Simulation summary

WC predicts that zinc-blende cadmium(II) selenide (F-43m, cubic) has an electron band mass of 0.04 m0. In the lab, CdSe (F-43m) shows an electron mass of 0.119 m_e (film, doped, 10.5 nm, 4.2 K, cyclotron resonance).
r²SCAN predicts that nitrogen-site oxygen (site 4 of 4) in alpha-trisilicon tetranitride (P31c, trigonal) (on 1 of 16 sublattice sites) (remark: doubtful: it includes the strain energy of another functional's geometry) has a substitution energy of 1.73 eV.
HSE06@PBE gives a sheet of alpha-tin(II) selenide (Pnma, orthorhombic) (3 monolayers) an IP of 4.64 eV. Experiment gives SnSe (orthorhombic (GeS-type, Pnma)) an ionisation energy of 4.92 eV ((100) face, XPS secondary cut-off).
PBEsol gives Pb2TeS (P4/mmm, tetragonal) a crystallographic density Dx of 8.020 g cm⁻³, an average nearest-neighbor distance of 3.095 Å, an average nearest-neighbor distance around S (CN = 6) of 3.097 Å and an average nearest-neighbor distance around Te (CN = 6) of 3.097 Å.
PBE predicts that BeSnAs2 (R3m) has an a-axis length of 4.006 Å and a c of 19.81 Å.
LDA predicts that the (001) surface of CaF2 (Pnma) (10.4 Å film) (remark: doubtful: it includes the strain energy of another functional's geometry) has a surface formation energy of 0.70 J m-2. Experiment gives CaF2 (fluorite, Fm-3m) a surface energy of 0.45 J/m² (controlled cleavage).
PBE predicts that LISe (Pna21, orthorhombic) has an a-axis length of 7.326 Å, a cell length b of 8.556 Å, a c of 6.924 Å, a crystallographic density Dx of 4.281 g cm⁻³, an average nearest-neighbor distance of 2.585 Å and a minimum atomic pair distance r_min of 2.569 Å. Experiment gives it a = 7.195 Å (powder X-ray diffraction, on the paper's own axes) and a density of 4.47 g/cm³ (orthorhombic).
LDA gives MoB4 (Immm) a calculated electronic band gap of 0.00 eV.
PBEsol+D3(BJ) gives gallium-site indium (site 1 of 4) in Ga4TeSe2S (P3m1, trigonal) (on 1 of 16 sublattice sites) (remark: doubtful: it includes the strain energy of another functional's geometry) a substitution energy of 0.47 eV.
PBE+D3(BJ) gives a neutral nitrogen vacancy (site 2 of 3) in AlB5N3P3 (Cm, monoclinic) (supercell size: 36 atoms, reference: pure elements) a defect formation energy of 3.36 eV.
LDA gives In2GaAsSb2 (P3m1, trigonal) a calculated HOMO-LUMO energy gap ΔEHL of 0.000 eV.
AM05 gives Ca3Ag3AsP2 (P-62m) an elastic stiffness c44 of 50.31 GPa, a highest Gamma-point phonon wavenumber of the calculated cell of 268.6 1/cm, an excess enthalpy over a mechanical mixture of P-62m CaAgP and P-62m CaAgAs of -0.643 meV/atom, a νH of 0.242, a longitudinal sound speed in the polycrystalline material of 4.981 km/s and a transverse elastic wave velocity in the polycrystal of 2.905 km/s.